| compound | space group | system | method | computed energy band gap [eV] | observed |
|---|---|---|---|---|---|
| (110) zircon-type scandium vanadate surface | - | 9.6 Å thick layer | HSE | 4.12 | bulk ScVO4 (I41/amd): optical gap 3.49 eV (77 K, lowest band of the luminescence excitation spectrum) |
| (010) ZnSnO₂ surface | Pm | 15.3 Å thick layer | r2SCAN+rVV10 | 1.24 | - |
| BeZn3S2Se2 | R3m | (11-20) surface, 7.6 Å film | HSE | 3.55 | - |
| (112̄0) HgCaI₂ surface | R3̄m | 19.7 Å thick layer | GGA-PBEsol | 2.81 | - |